We ran PBE on a two-dimensional (2D) nanosheet of WS₂ and found that its CBM depth below vacuum is 3.90 eV.
When GaAuPAs (Pmm2, orthorhombic) is calculated with LDA, the theoretical energy band gap is 0.00 eV.
We ran WC on GeSi3C3Sn (Pm) (-2.4% biaxial strain in the (010) plane) and found that its DOS within ~0.2 eV of E_F is 0.045 states/eV per atom.
When HfSrO₃ (P4mm, tetragonal) is calculated with HSE06@PBE, the theoretical E_g^dir is 5.886 eV. In experiments on HfSrO3 (Pnma), the band gap is 6.1 eV (film, spectroscopic ellipsometry).
We ran LDA on BN (P6̄m2, hexagonal) (+1% strain applied along the [112̄0] axis) and found that its lowest optical-branch frequency at the BZ center (negative for an imaginary mode) is 59.99 1/cm.
We ran optB88-vdW on Mo₃TaS₅Se₃ (Pm, monoclinic) (-0.75% strain applied along the [001] axis) and found that its DOS within ~0.4 eV of E_F is 0.227 states/eV per atom, its E_strained − E_unstrained is 0.197 meV/atom and its uniaxial tensile stress (negative in compression) is -0.403 GPa.
We ran PBEsol on TiZr₃O₈ (Pm3̄m, cubic) and found that its enthalpy of formation is -3.32 eV per atom.
When Al₄GaP₄As (R3m, rhombohedral) is calculated with r2SCAN+D4, the average electron effective mass is 0.33 m_0.
We ran revTPSS on CdSnSb2 (R3m) (-4.5% biaxial strain in the (0001) plane, other dimensions held) and found that its DOS within ~0.2 eV of E_F is 0.196 states/eV per atom and its mean magnitude of the group velocity on the Fermi surface is 5.562 10⁵ m/s.
When CoMgSr₃O₆ (R3̄c, rhombohedral) (non-spin-polarized) is calculated with PBEsol, the a-axis lattice constant is 9.474 Å, the c lattice constant is 10.69 Å, the ρ is 5.300 g/cm³ and the nearest-neighbor distance averaged over all atoms is 2.082 Å.
We ran HSE06@PBE on HfAl₂BaO₆ (Imm2, orthorhombic) and found that its theoretical energy band gap is 5.68 eV.
We ran MS2 on alpha-PbCsCl₃ and found that its second-order elastic constant C44 is 5.36 GPa, its Poisson's ratio (Hill) is 0.317, its isotropic aggregate V_P is 3.077 km s⁻¹, its v_t (polycrystal) is 1.594 km s⁻¹ and its Debye temperature from elastic constants is 160.3 K. As measured, it has a C44 of 5.04 GPa (by ultrasound), a Poisson's ratio of 0.373 (cubic perovskite, 323 K, Hill average of single-crystal constants, pulse ultrasonic elastic constants), a longitudinal speed of sound of 2.594 km/s (cubic perovskite, 323 K, isotropic Hill average from single-crystal constants, pulse ultrasonic elastic constants), a transverse speed of sound of 1.166 km/s (cubic perovskite, 323 K, isotropic Hill average from single-crystal constants, pulse ultrasonic elastic constants) and a Debye temperature of 119 K (cubic perovskite, 323 K, from elastic constants, from Hill average velocities, pulse ultrasonic elastic constants).